Simulation summary

Formula & Space group & Case & Theory & Remark & Result & experimental value \\
\hline
beta-HgS & F-43m & - & PBEsol & doubtful & heat of formation -0.20 eV per atom & formation enthalpy -46.7 kJ/mol (298.15 K, critically selected value) \\
AgCuCdSiSe4 & I-4 & +1.2% uniaxial strain along [110] & PBEsol & - & volume 23.4 Å^3/atom & - \\